DFT results

| crystal | symmetry | method | V/N [Å^3/atom] | measured |
|---|---|---|---|---|
| calcium monohydride (CaH) | P4/nmm | rev-vdW-DF2 | 20.4 | - |
| Ge3 Te4 | R-3m | r²SCAN+rVV10 | 27.2 | - |
| LaRhGe | P21/c | r²SCAN | 21.9 | - |
| Pd3 Rh1 | I4/mmm | r²SCAN | 14.8 | - |
| YPd4Si2 | P42/mnm | r²SCAN | 16.2 | - |
| Bi1 Ga1 O6 Te1 | P312 | r²SCAN+rVV10 | 12.7 | - |
| Mg1 Ti1 | P4/nmm | r²SCAN | 19.6 | - |
| Na2BaSi2O6 | P21 | r²SCAN | 14.1 | volume = 14.02 Å³/atom (diffraction) |